First-principles data

* NiYGe₃ (Cmmm), neutral nickel vacancy defect, Ni-rich: DFT-r2SCAN E_form 1.0 eV
* CH₂HgN₅ (P2₁/c): r2SCAN+rVV10 mean atomic volume 12 Å3/atom; vs experimental value: volume 12.14 Å³/atom (298 K, diffraction)
* corundum aluminium oxide (R-3c), diffusion of aluminum-site iron via aluminum vacancies, 3- charge state, unpaired electrons: 5: DFT-HSE06 (remark: 1 of the search's elastic bands or relaxations gave no result, which could hide a lower path) migration barrier for 3D diffusion 2.37 eV, energy at the top of the highest solute-atom jump 2.12 eV
* garnet-type Zn₃Ca₃Te₂O₁₂, antisite tellurium on the zinc sublattice: r2SCAN with HSE06 band edges (remark: further charges may be stable) FWHM at 300 K of the luminescence from hole capture by a centre of charge +1 0.70 eV